* V3GaO6 (space group R3): PBEsol computed bandgap 0.00 eV
* infinite-layer CaCuO2, -2% uniaxial strain along [100]: PBEsol (remark: without LO-TO splitting) highest-frequency Γ mode without LO–TO splitting 671 1/cm; vs measured: CaCuO2 (infinite-layer, P4/mmm): highest zone-centre phonon = 573 cm⁻¹ (film, 300 K, infrared reflectivity)
* Cs3Au2I (space group P4/mmm): SevenNet-0 (machine-learned potential) c44 2.64 GPa, ν_VRH 0.291, isotropic aggregate V_P 1.605 km/s, isotropic aggregate V_S 0.872 km/s, Θ_D (elastic) 81.32 K
* GaBP2 (space group P3m1): r²SCAN atomic volume 15.8 A^3/atom
* TiPtSSe3 (space group Pm): rVV10 computed bandgap 0.00 eV
* HfTaW4C4 (space group P2/m): HSE06 computed bandgap 0.00 eV
* Zr2Ir3Al2 (space group R-3m): r²SCAN minimum optical phonon frequency ω_min at the Γ point (imaginary modes negative) 79.29 1/cm
* Mn5Sn (space group Cmmm): PET-OMat-S (machine-learned potential) minimum optical phonon frequency ω_min at the Γ point (imaginary modes negative) 134.0 1/cm
* RhCu2Al (space group P4/mmm): MACE-MPA-0 (machine-learned potential) E_form -0.45 eV atom⁻¹
* Hf2TiVN2 (space group Pm): SevenNet-l3i5 (machine-learned potential) (remark: without LO-TO splitting) highest-frequency Γ mode without LO–TO splitting 549 1/cm
* RhSi (space group P21/c): PBEsol computed bandgap 0.00 eV
* Ba2CoSn (space group R3m): PBEsol magnetization M 0.22 μ_B/atom
* SrY2P (space group R-3m), on the lattice of CaY2P: TPSS DOS near E_F (about ±0.2 eV) 1.021 states/eV per atom, mean Fermi speed 2.262 10⁵ m/s
* SrMgAg (space group P4/nmm), on the lattice of SrMgZn: r2SCAN+SOC DOS near E_F (about ±0.2 eV) 0.620 states/eV per atom
* HfCo2Ga (space group Fm-3m): r2SCAN+SOC DOS near E_F (about ±0.2 eV) 0.332 states/eV per atom, largest single-site spin moment (m_max) 0.753 μB, maximum absolute site-resolved orbital moment m_orb 0.020 μB
* SnP3 (space group Pmm2): PBEsol DOS near E_F (about ±0.2 eV) 0.375 states/eV per atom
* Ti3Ru2In3 (space group P-62m): r²SCAN ρ_calc 8.145 g/cm3, mean nearest-neighbour distance 2.730 Å, lattice parameter a 7.264 Å, lattice constant c 3.079 Å, mean distance between the titanium site and the 12 closest atoms 2.913 Å
* Sr2CN2F2 (space group P-3m1), +1% uniaxial strain along [1-100]: optB88-vdW minimum optical phonon frequency ω_min at the Γ point (imaginary modes negative) 69.01 1/cm
* Ti2RuZn (space group P4/mmm): rev-vdW-DF2 (remark: without LO-TO splitting) highest-frequency Γ mode without LO–TO splitting 303 1/cm
* InGa3P2As2 (space group Pm): PET-OMat-S (machine-learned potential) (remark: without LO-TO splitting) highest-frequency Γ mode without LO–TO splitting 327 1/cm
* Ga4As3Bi (space group P-43m): GAM atomic volume 27.5 A^3/atom
* PbSnSe2 (space group P4/nmm): r²SCAN lattice parameter a 4.310 Å, lattice constant c 12.27 Å, ρ_calc 7.047 g/cm3, mean nearest-neighbour distance 2.961 Å
* ThSi2-type YSi2 (space group I41/amd), +3% biaxial strain in the (110) plane: HSE06 computed bandgap 0.00 eV; vs measured: unstrained YSi2 (phase not stated): band gap = 0 eV (metallic, no gap)
* LaLuPt2 (space group Amm2): HISS (remark: without LO-TO splitting) highest-frequency Γ mode without LO–TO splitting 136 1/cm